* Zr2BS MAX phase: r2SCAN+rVV10 mean atomic volume 16.4 Å^3/atom
* AgHg2InS4 (Cm): r2SCAN+rVV10 G 13 GPa, Young's modulus (Y) 36 GPa
* AlAsO3 (aluminum arsenite) (R-3), (0001) facet: r2SCAN+rVV10 surface energy per unit area 0.13 J m⁻²
* CoSnAs (P21/c): r2SCAN+rVV10 total magnetic moment per atom 0.00 μB/atom
* Zn5Te4Se (I-4): a learned potential, on slabs that it relaxed and DFT didn't average surface energy of the equilibrium crystal shape from slabs relaxed with a machine-learned potential rather than DFT 0.46 J m⁻², fractional contribution of the dominant facet family to the Wulff surface area, using MLFF-relaxed rather than DFT-relaxed slabs 66 %, equilibrium morphology flatness from MLFF-optimised slabs without DFT re-optimisation 1, elongation of the Wulff polyhedron based on surface slabs relaxed by a machine-learned force field instead of DFT 1, sphericity of the equilibrium crystal shape from slabs relaxed with a machine-learning potential rather than DFT 0.90
* Cu2CdSnTe4 (I-42m): r2SCAN+rVV10 electron density-of-states effective mass 0.29 m_0, hole density-of-states effective mass 1.35 m_0, minimum energy separation to the next conduction band for states near the CBM 1.50 eV, m*_e along the lightest axis 0.17 m_0, largest principal value of the conduction-band effective mass tensor 0.20 m_0, abs(E_c↑ − E_c↓) 0.00 eV
* PtIrO4 (Cmmm): r2SCAN heat of formation -0.76 eV atom⁻¹
* Co2NbGa (P4/mmm), (1 1 1) facet: r2SCAN adsorption energy of intact N2 (r²SCAN) -0.68 eV
* L21 Fe2MnSi: r2SCAN total magnetic moment per atom 0.00 μB/atom [observed: saturation moment per atom = 0.44 μB (L21, spontaneous magnetisation at 4.2 or 5 K)]
* Sc3Pb (I4/mmm): r2SCAN B_0 66 GPa
* ScVO4 (scandium vanadate) (Cmcm): derived from a search for surface states (r2SCAN) (remark: may differ on a face or cut of like energy) semilocal E_g(surface)/E_g(bulk) 81 %
* DyPdTl (P-62m), (11-21) facet: r2SCAN adsorption energy of intact H2S (r²SCAN) -0.70 eV
* Ti2InN MAX phase: r2SCAN mean atomic volume 14.3 Å^3/atom
* Zr5Ir3 (P63/mcm): r2SCAN mean atomic volume 19.3 Å^3/atom [observed: Zr5Ir3 (P6122): volume = 20.09 Å³/atom (diffraction)]
* TiTaN (Cmmm), (1 1 1) facet: r2SCAN surface energy per unit area 2.49 J m⁻²
* spinel cobalt chromite, element: Co: PBEsol+U+V (U and V by linear response) largest magnetic moment on any atom calculated with PBEsol+U+V 2.51 μ_B
* Ag2CdGeS4 (I-4), elements: metals: r2SCAN ΔE for the lowest-energy site swap of two unlike atoms 0.25 eV
* TaMn2Al5 (I4/mmm): r2SCAN heat of formation -0.31 eV atom⁻¹
* LaCuTeSe (P21/c): HSE06 computed E_g 1.02 eV
* ThGe3 (Pm-3m): r2SCAN crystal density 8.83 g/cm³, energy relative to competing phases 108 meV per atom, atomization energy per atom 4.79 eV atom⁻¹, DOS at the Fermi level 0.61 per eV per atom
* Pd2AuHg (Fm-3m): r2SCAN heat of formation -0.20 eV atom⁻¹
* imiterite (Ag2HgS2), H in an interstitial position: a hydrogen-like model (on r2SCAN's band mass) (remark: a hydrogen-like estimate) donor energy level below the bottom of the conduction band 0.01 eV, deepest defect transition level, from the nearer of the VBM and CBM 0.01 eV
* In31RuTe16S32 (Cm): r2SCAN+rVV10 heat of formation -0.58 eV atom⁻¹
* SrMgAg5 (I-4m2): revTPSS total magnetic moment per atom 0.00 μB/atom